First-principles data

With r2SCAN, we obtain for monoclinic Al2 In3 N6 Sc1 (C2) an effective mass of electrons of 0.21 m_0. With LDA, we obtain for orthorhombic Hf1 O8 Ti2 Zr1 (Amm2) (remark: doubtful) an effective mass of electrons of 0.98 m_0. Calculations on Pb2HfZrO6 (R3m) (-0.5% uniaxial strain along [11-20]) with PBE (remark: doubtful) yield an effective mass of electrons of 0.33 m_0. Calculations on tetragonal O6 Pb2 Sn1 Zr1 (I4mm) with PBE yield an effective mass of electrons of 0.32 m_0. With PBEsol, we obtain for rhombohedral K1 Li1 O6 Ta2 (R3) an effective mass of electrons of 1.37 m_0. With BLYP, we obtain for ZrOS (P-4m2) an effective mass of electrons of 1.14 m_0. Calculations on Mg3Ga2O5Cl2 (I4/mmm) with LDA yield an effective mass of electrons of 0.40 m_0. With PBEsol, we obtain for cubic SrTiO3 (Pm-3m) an effective mass of electrons of 0.54 m_0. Experimentally, SrTiO3 (Pm-3m) has an electron mass of 1.5 mₑ (a cyclotron mass, at a low temperature, by quantum oscillations, on electron-doped single crystals). With r2SCAN, we obtain for GeBi2Te4 (R-3m) an effective mass of electrons of 0.13 m_0. Calculations on ferroelectric lithium metaniobate (R3c) with PBE (remark: doubtful) yield an effective mass of electrons of 1.14 m_0. Calculations on tetragonal F7 Ge1 Tl3 (P4/mbm) (-0.8% biaxial strain in the (001) plane) with PBEsol yield an effective mass of electrons of 0.50 m_0. Calculations on rhombohedral Hf2 N4 Zr1 (R3m) with r2SCAN yield an effective mass of electrons of 0.29 m_0.